Calculated properties

r2SCAN+rVV10 run on rhombohedral cesium iridium telluride (CsIrTe₂) [R3̄m] finished: bulk modulus B = 53 GPa
r2SCAN run on hexagonal Tc₇CN₂ [P6̄m2] finished: bulk modulus B = 360 GPa
r2SCAN run on orthorhombic rhenium boride (ReB) [Pnma] finished: bulk modulus B = 384 GPa
PBEsol run on orthorhombic palladium telluride (Pd₃Te₂) [Cmcm] finished: bulk modulus B = 128 GPa
r2SCAN run on paramontroseite VO₂ [Pnma] finished: bulk modulus B = 88 GPa [experimental value: VO2 (monoclinic M1, P21/c): bulk modulus 194 GPa (single crystal, 300 K, single-crystal XRD equation of state)]
r2SCAN run on trigonal titanium antimonide (Ti₅Sb₆) [P3̄1c] finished: bulk modulus B = 78 GPa
r2SCAN run on cubic radium protactinium oxide (Ra₂Pa₂O₇) [Fd3̄m] finished: bulk modulus B = 116 GPa
r2SCAN run on ScNbGe [P4/nmm] finished: bulk modulus B = 120 GPa
r2SCAN run on tetragonal potassium scandium iridium germanide (KScIr₅Ge₂) [P4/mmm] finished: bulk modulus B = 70 GPa
r2SCAN run on trigonal Ti₄IrB₃C₂ [P3̄m1] finished: bulk modulus B = 255 GPa
r2SCAN run on cubic Zn₃Si₅C₂N₆ [I4̄3m] finished: bulk modulus B = 216 GPa
r2SCAN+rVV10 run on hexagonal lithium tantalum telluride (LiTaTe₂) [P6₃/mmc] finished: bulk modulus B = 58 GPa
r2SCAN run on monoclinic bismuth tungsten oxide (BiW₂O₆) [C2/c] finished: bulk modulus B = 145 GPa
r2SCAN+rVV10 run on zircon-type HoVO₄ finished: bulk modulus B = 153 GPa [experimental value: bulk modulus 143 GPa (powder, high-pressure X-ray diffraction in argon)]
r2SCAN+rVV10 run on triclinic Li₄HgCdSn₂S₈ [P1] finished: bulk modulus B = 40 GPa
r2SCAN run on SrTe2O7 [Imma] finished: bulk modulus B = 107 GPa
r2SCAN+rVV10 run on orthorhombic copper chromium oxide (CuCrO₄) [Cmcm] finished: bulk modulus B = 88 GPa
r2SCAN run on monoclinic iridium aluminum silicide (Ir₁₉Al₁₆Si₂₆) [C2] finished: bulk modulus B = 186 GPa
r2SCAN run on monoclinic scandium osmium silicide (Sc₂OsSi₂) [C2/m] finished: bulk modulus B = 136 GPa
r2SCAN run on monoclinic Cu₂MgGeO₄ [C2/m] finished: bulk modulus B = 147 GPa
r2SCAN run on CuRhZrS4 [P4122] finished: bulk modulus B = 103 GPa
r2SCAN run on orthorhombic BaMn₂AsN [Cmcm] finished: bulk modulus B = 66 GPa
r2SCAN+rVV10 run on Ca6Ga2As2Se5 [R3m] finished: bulk modulus B = 55 GPa
r2SCAN run on GaAl3P4 [Pmn21] finished: bulk modulus B = 90 GPa
r2SCAN+rVV10 run on beta-Si3N4 [P63/m] finished: bulk modulus B = 257 GPa [experimental value: bulk modulus 270 GPa (equation of state)]
r2SCAN run on monoclinic Cd₂Zn₃Se₃S₂ [P2₁] finished: bulk modulus B = 63 GPa
r2SCAN+rVV10 run on cubic cesium sodium gadolinium hydride (Cs₂NaGdH₆) [Fm3̄m] finished: bulk modulus B = 19 GPa
r2SCAN+rVV10 run on rhombohedral sodium titanium vanadium oxide (NaTi₃VO₃) [R3m] finished: bulk modulus B = 154 GPa
r2SCAN run on corundum-type In₂O₃ [R3̄c] finished: bulk modulus B = 176 GPa [experimental value: bulk modulus 215.1 GPa (hexagonal)]
r2SCAN run on MgHgO2 [R-3m] finished: bulk modulus B = 107 GPa
r2SCAN run on cubic NbNi₆Al intermetallic [Pm3̄m] finished: bulk modulus B = 217 GPa
r2SCAN run on rhombohedral LaPt₁₂Cu₂₁Zn₂ intermetallic [R3̄] finished: bulk modulus B = 173 GPa